* orthorhombic Cr2VSi6 (C222, #21): DFT (r2SCAN) elongation of the equilibrium crystal habit 1.06, flatness of the Wulff construction 1.034, mean surface energy of the equilibrium morphology 2.02 J/m^2, ΔEf (5 nm particle) -0.119 eV atom⁻¹, Wulff crystal sphericity 0.95
* tetragonal TiLaGe (P4/nmm, #129): DFT (r2SCAN) ρ 6.02 g/cm³, formation energy with respect to competing phases 6 meV/atom, atomization energy per atom 4.89 eV atom⁻¹, density of states at the Fermi level 0.51 per eV per atom
* tetragonal Hg2Tl5I4Br5 (I4/mcm, #140): r2SCAN+rVV10 bulk elastic modulus 21 GPa
* tetragonal uranium tetraboride(201) surface (P4/mbm, #127): DFT (r2SCAN) surface energy γ 2.22 J/m^2
* La3U2O10 (C2/m): hybrid DFT (HSE06) (remark: the magnetic order is undecided) maximum magnetic moment on an individual atom 0.87 μ_B, net magnetization 0.06 T, lowest energy among non-FM spin configurations, referenced to FM 0.0 meV per magnetic atom
* triclinic IrBaO5 (P-1, #2): DFT (r2SCAN) mean atomic volume 13.8 Å^3/atom
* orthorhombic Ni3Np2Si5 (Ibam, #72): DFT (r2SCAN) formation energy per atom -0.72 eV atom⁻¹
* tetragonal W10CaBa9O40 (I-4, #82), nonmagnetic calculation: B3LYP mean atomic volume 17.1 Å^3/atom
* orthorhombic GaLa3O6 (Cmc21, #36), Mg_{i}: r2SCAN, against HSE06's band edges donor energy level below the bottom of the conduction band 1.72 eV, deepest defect energy level (above the VBM or below the CBM, whichever is closer) 1.72 eV
* tetragonal SnHg2SiP4(110) surface (I-4, #82): the study of adsorption in HSE06+D4 (starting from r2SCAN's structures) adsorption energy E_ads of CO calculated using HSE06 with the D4 dispersion correction -0.89 eV
* orthorhombic potassium sulfocyanate: hybrid DFT (HSE06) computed E_gap 5.34 eV
* orthorhombic VErO3 (Pnma, #62): hybrid DFT (HSE06) ρ 8.04 g/cm³, formation energy with respect to competing phases -21 meV/atom
* tetragonal Ga2Mg4Y (P42/mnm, #136): DFT (r2SCAN) bulk elastic modulus 54 GPa
* hexagonal pentacopper silicide(0001) surface (P-62m, #189): r2SCAN+rVV10 surface energy γ 1.70 J/m^2
* Sr10MnRu4O20 (I4/mmm), neutral O vacancy: DFT (r2SCAN) net moment change per monovacancy (ΔM_vac) 0.67 μ_B
* orthorhombic Sn2Pb2La5(201) surface (Cmce, #64): r2SCAN+rVV10 vacuum work function 3.47 eV
* inverse perovskite AlSc3C: r2SCAN+rVV10 formation energy per atom -0.70 eV atom⁻¹
* TlSe-type GaInTe2 (I4/mcm, #140), nonmagnetic calculation: DFT (r2SCAN) computed E_gap 0.47 eV
* HfTaC2 (R-3m): DFT (r2SCAN) shear elastic modulus 220 GPa, Young's modulus of elasticity 529 GPa [measured: HfTaC2 (alloy, Fm-3m): Young's modulus = 559.3 GPa]
* Nb36IrSi23 (Pmm2): DFT (r2SCAN) shear elastic modulus 120 GPa, Young's modulus of elasticity 301 GPa
* tetragonal MnCs2Cl5 (P4/mmm, #123): r2SCAN+U+rVV10 shear elastic modulus 9 GPa, Young's modulus of elasticity 22 GPa
* Nb3Te4 (P63/m): DFT (LDA) magnetic moment 0.00 μ_B/atom
* cubic IrYSi(221) surface (P213, #198): DFT (r2SCAN) surface energy γ 1.80 J/m^2
* B1 baria: r2SCAN+rVV10 ρ 6.05 g/cm³, atomization energy per atom 5.35 eV atom⁻¹ [measured: density = 6.09 g/cm³ (halite, calculated from molar volume), cohesive energy = 983 kJ/mol (298.15 K, enthalpy of atomisation at 298 K)]